With MS2, we obtain for BaMgAuSi2 [F222] a D(E) averaged from about 0.4 eV below to about 0.4 eV above EF of 0.290 states/eV per atom.
Calculations on an As dopant on a Nb site in lanthanum niobate [I41/a] (25% As doping) with hybrid DFT (HSE06) yield a calculated width of the largest electronic gap close to EF of 5.927 eV and a calculated E_LUMO − E_HOMO of 5.927 eV. Experiment gives undoped LaNbO4 (monoclinic fergusonite, C2/c) a band gap of 4.35 eV (powder, UV-vis diffuse reflectance).
Calculations on MoAlSb [I4mm] with DFT (r2SCAN) yield a lattice parameter a of 3.453 Å, a c of 8.583 Å, a crystallographic density Dx of 7.942 g/cc, a ⟨dNN⟩ of 2.771 Å and a minimum atomic pair distance r_min of 2.760 Å.
With HSE12s, we obtain for Ni3In [P63/mmc] a magnetic moment per atom of 0.63 μB/atom.